Calculated properties

Compound	Space group	System	Theory	Remark	Result	lab value
rhombohedral BGa₄P₄Sb	R3m, No. 160	-	r2SCAN-L	-	density of states within about 0.2 eV of the Fermi energy 0.078 states/eV per atom	-
monoclinic ZrTaGe₂Si₂	C2/m, No. 12	-	GGA-PBEsol	-	aggregate compressional wave velocity VP 5.619 km s⁻¹; transverse acoustic velocity vT in polycrystalline form 3.322 km s⁻¹; Debye temperature (elastic) 433.3 K	-
tetragonal CrNi₂Ag	P4/mmm, No. 123	5 GPa	LDA	-	density of states within about 0.2 eV of the Fermi energy 0.862 states/eV per atom; mean Fermi speed 3.423 10⁵ m/s	-
orthorhombic Rb₂Na₂MgZn₃As₄	Fmm2, No. 42	-	PET-OMat-S+D3(BJ) (machine-learned potential)	-	cell volume per atom 24.3 Å3/atom	-
NaYS2	P-3m1	-	sX-LDA	-	calculated band-gap energy 2.75 eV	NaYS2 (R-3m): optical gap = 4.01 eV (at room temperature, from photoluminescence excitation spectra, on an Eu-doped single crystal)
monoclinic Rb₂HOBr	P2₁/m, No. 11	[001] axis strained uniaxially by -1%	GGA-PBEsol	-	wavenumber of the lowest-lying optical phonon at the Brillouin zone centre (negative if imaginary) 34.26 cm^-1; direction-averaged optical dielectric constant 2.612; directionally averaged long-wavelength refractive index 1.616	-
cubic Ba₂CrNbO₆	Fm3̄m, No. 225	-	HISS	not the ground state	calculated band-gap energy 4.56 eV	-
FeGaSi	F-43m	-	r2SCAN-L	-	calculated band-gap energy 0.00 eV	-
SrMgAl2Ge2	P-3m1	-	GGA-PBEsol	-	bulk modulus 50 GPa	-
tetragonal CoCu₈	I4/mmm, No. 139	-	PET-OMat-S (machine-learned potential)	-	GH 53.00 GPa; isotropic Young's modulus in the Voigt–Reuss–Hill (VRH) scheme 141.9 GPa; C11 235.5 GPa; C12 76.02 GPa; C13 129.2 GPa; C33 183.2 GPa	-
fluorite-type LuH2	Fm-3m	+3% shear strain between [001] and [110]	HSE06	-	calculated band-gap energy 0.00 eV	unstrained LuH2 (Fm-3m): band gap = 0 eV (a metal, no gap)
ZrTeH2	R3m	-	LDA	doubtful: the gap is so narrow that the bands may be crossed or inverted	calculated band-gap energy 0.07 eV	-